compound  space group  system  method  remark  result  experiment
Na2PS3 (110)  No. 12  11.1 Å slab  PBE  -  ionization potential 5.0 eV  -
CdCl2-type manganese(II) chloride  -  2D form, thickness of 3 layers  rev-vdW-DF2  not the ground state  ionization potential 6.4 eV  -
ZrPtSn (110)  No. 216  6.8 Å slab  r2SCAN  -  average nearest-neighbour interatomic distance 2.703 Å; slab thickness between the outermost nuclei 4.907 Å; closest atom–atom distance 2.626 Å  -
rock-salt zinc oxide (001)  -  8.5 Å slab  PBEsol  -  electron affinity 4.4 eV  ZnO (P63mc): electron affinity 4.4 eV
Mg3ZnCd2Te6  Cm  -  PBEsol  -  polycrystalline longitudinal sound velocity 3.504 km/s; polycrystalline transverse sound velocity 1.705 km/s; θD from the mean sound velocity 178.4 K  -
anhydrite (CaSO4)  Cmcm  In substituting for Ca, 1 in 8  PET-OMat-S (machine-learned potential)  -  energy of substitution 6.0 eV  -
SrAg4Sb2 (10-10)  No. 166  4.1 Å slab  r2SCAN  -  WF 3.7 eV  -
NbCo2  No. 227  neutral niobium monovacancy (V_Nb), calculated in a cell of 24 atoms  PBEsol  -  average outward displacement of the defect's nearest neighbors -0.053 Å; largest atomic shift in the host crystal 0.307 Å  -
LiMg2  No. 164  -  PBEsol  -  average DOS within approximately ±0.4 eV of the Fermi level 0.435 states/eV per atom  -
CuAu-ordered InGaP2  P-4m2  Sn substituting for In, 1 in 8  r2SCAN  -  theoretical width of the largest electronic gap close to EF 1.242 eV; theoretical energy gap between occupied and unoccupied states 0.000 eV  undoped Ga0.5In0.5P (alloy, F-43m): band gap 1.9 eV (298 K, direct, disordered, lattice-matched to GaAs, spectroscopic ellipsometry)
anatase hafnium oxide  -  -  AM05  -  theoretical Eg (direct) 4.588 eV  HfO2 (monoclinic, P21/c): smallest direct gap 5.61 eV (powder, 300 K, diffuse reflectance)
CuSn3O4  P4mm  Ga substituting for Sn (site 3 of 3), 1 in 12  rev-vdW-DF2  -  lattice constant a 3.876 Å; length of lattice vector c 8.828 Å; average nearest-neighbor distance at the 4-coordinate dopant site 1.908 Å; lattice volume change on a per-atom basis -0.536 %  -
rhombohedral AlLaO3  R-3c  neutral O vacancy, 40-atom cell  PBEsol  -  average outward displacement of the defect's nearest neighbors 0.001 Å; largest atomic shift in the host crystal 0.094 Å  -
Sn4SSe7  -  sheet  HSE06  -  theoretical width of the largest electronic gap close to EF 1.471 eV; theoretical energy gap between occupied and unoccupied states 1.471 eV  -
InGa5Te6  No. 8  2D form, 1 monolayer  HSE06@PBE  -  theoretical Eg (direct) 2.035 eV  -
A15 Ti3Au  -  neutral titanium-on-gold antisite (Ti_Au), calculated in a cell of 32 atoms  rev-vdW-DF2  -  average DOS within approximately ±0.4 eV of the Fermi level 1.251 states/eV per atom  -
Cd2Zn2SeS3  No. 42  -  PET-OMat-S (machine-learned potential)  -  formation energy per atom -0.7 eV/atom  -
Sr2HfZrO6  No. 87  -  PBE  -  low-frequency dielectric constant 46  -
LiNbO3-type lithium tantalate  -  -  LDA  -  theoretical energy gap 3.7 eV  band gap 4.7 eV
dicalcium nitride (11-20)  No. 166  7.1 Å slab  r2SCAN+rVV10  doubtful: it includes the strain energy of another functional's geometry  specific surface energy 1.0 J m⁻²  -
La3YO6  No. 6  -  LDA  -  theoretical width of the largest electronic gap close to EF 3.687 eV; theoretical energy gap between occupied and unoccupied states 3.687 eV  -
GaAlP2  No. 115  -  PBEsol  -  lattice constant a 3.858 Å; length of lattice vector c 5.452 Å  -
α-quartz silica  -  -  BKS (force field)  -  mean atomic volume 13 Å3/atom  volume 12.57 Å³/atom (diffraction)
HfNbZrTiO8  No. 6  -  MACE-MPA-0 (machine-learned potential)  -  mean atomic volume 11 Å3/atom  -